Crystal & Symmetry & Case & Functional & Result & measured \\
\hline
Sc4GeTe3 & Pm-3m & spin-orbit: if heavy & the bands' velocities (r2SCAN, with PBEsol's spin-orbit correction) & plasma energy in r2SCAN, with any correction for spin-orbit coupling 3.97 eV & - \\
double perovskite Ba2MnMoO6 & Fm-3m & - & DFT (r2SCAN) & net moment 0.00 μB/atom & - \\
Li4V7O12 & P-1 & - & r2SCAN+U & computed band gap 0.67 eV & - \\
VBO4 & I-4 & - & DFT (r2SCAN) & density 2.48 g/cm³; energy above competing phases 17 meV/atom; cohesive energy 6.19 eV/atom & - \\
La-Rh-In compound LaRhIn2 & Cmcm & - & r2SCAN+rVV10 & volume 22.9 Å³/atom & volume 22.85 Å³/atom (diffraction) \\
Hf3ZrN2 (hafnium zirconium nitride) & Pm & - & DFT (r2SCAN) & bulk modulus 194 GPa & - \\
Cs2PtF6 (cesium platinum fluoride) & P-3m1 & - & hybrid DFT (HSE06) & computed band gap 4.96 eV & - \\
CaNiRuB2 (calcium nickel ruthenium boride) & C2/c & - & DFT (r2SCAN) & ratio of the second-greatest to the greatest of the three principal plasma energies 0.71; share of sunlight that a flat surface absorbs 50 %; transmittance of daylight through a film 10 nm thick 28 %; plasmonic quality −ε1/ε2 at 633 nm 0.00; reflectance at 633 nm 50 %; contrast of the reflectance between polarisations at 633 nm 9 points & - \\
RbCr3O8 (rubidium chromium oxide) & C2/m & - & r2SCAN+U & energy of formation -1.96 eV/atom & - \\
Cd6GeO8 & Fm-3m & - & DFT (r2SCAN) & net moment 0.00 μB/atom & - \\
AgInSiS4 & I-4 & - & DD-RSH-CAM with spin-orbit coupling & computed excess of the least direct gap over the band gap by DD-RSH-CAM 0.30 eV & - \\
La-Mg-Ga compound LaMg2Ga4 & Immm & (112) facet & DFT (r2SCAN) & surface energy 0.89 J/m2 & - \\
spinel Mn2TiO4 & Fd-3m & - & r2SCAN+U & shear modulus 61 GPa; Young's modulus 163 GPa & - \\
Ac3PbC (actinium lead carbide) & Pm-3m & - & DFT (r2SCAN) & volume 32.9 Å³/atom & - \\
gudmundite (FeSbS) & - & - & hybrid DFT (HSE06) & computed band gap 1.31 eV & - \\
CaGdAlO4 & Aem2 & - & DFT (r2SCAN) & largest atomic moment 6.85 μB; magnetisation 0.00 T; lead of parallel spins over the best other order -1.1 meV per magnetic atom & - \\
HfGaGe (hafnium gallium germanide) & Cmcm & - & DFT (r2SCAN) & volume 17.7 Å³/atom & - \\
Cd5Te4Se & P3m1 & - & r2SCAN+rVV10 & volume 33.3 Å³/atom & - \\
Pd4Se & P-421c & - & r2SCAN with the coupling to phonons & Sommerfeld coefficient γ in r2SCAN, with any correction for spin-orbit coupling 6.74 mJ/(mol K²) & - \\
Sr2GeSe2S2 & Ama2 & - & hybrid DFT (HSE06) & computed band gap 3.21 eV & - \\
Zr3GaC4 & Pm-3m & - & DFT (r2SCAN) & net moment 0.00 μB/atom & - \\
BeAl2O4 & Pnma & - & r2SCAN+rVV10 & energy of formation -3.29 eV/atom & formation enthalpy -2301 kJ/mol (298 K, Kubaschewski's thermochemical tables) \\
β-CaB4O7 & - & temperature: 300 & Boltzmann equation in the hybrid HSE06 & mean lattice thermal conductivity at 300 K by the Boltzmann equation in HSE06 8.82 W/(m K); lattice thermal conductivity in its worst direction at 300 K by the Boltzmann equation in HSE06 5.83 W/(m K); ratio of the best direction's lattice thermal conductivity to the worst's at 300 K by the Boltzmann equation in HSE06 1.78; mean width of the phonons, as a share of their frequency, at 300 K by the Boltzmann equation in HSE06 1.07 %; share of the lattice thermal conductivity that is tunnelling between modes at 300 K by the Boltzmann equation in HSE06 5.69 % & - \\
AgGaSiO4 & R3c & - & DFT-PBEsol & computed band gap 2.23 eV & - \\